Computed values

DFT (PBE) predicts that TaOs (space group Cmcm) has a theoretical band gap E<sub>g</sub> of 0.00 eV. Measurements on TaOs (phase not stated) find a band gap of 0 eV (a metal, no gap).

hybrid DFT (HSE06) gives CuTaS<sub>3</sub> (space group Pnma) a theoretical band gap E<sub>g</sub> of 1.06 eV. As measured, it has an optical gap of 1.0 eV (roughly, at an unstated temperature, by diffuse reflectance, on a powder).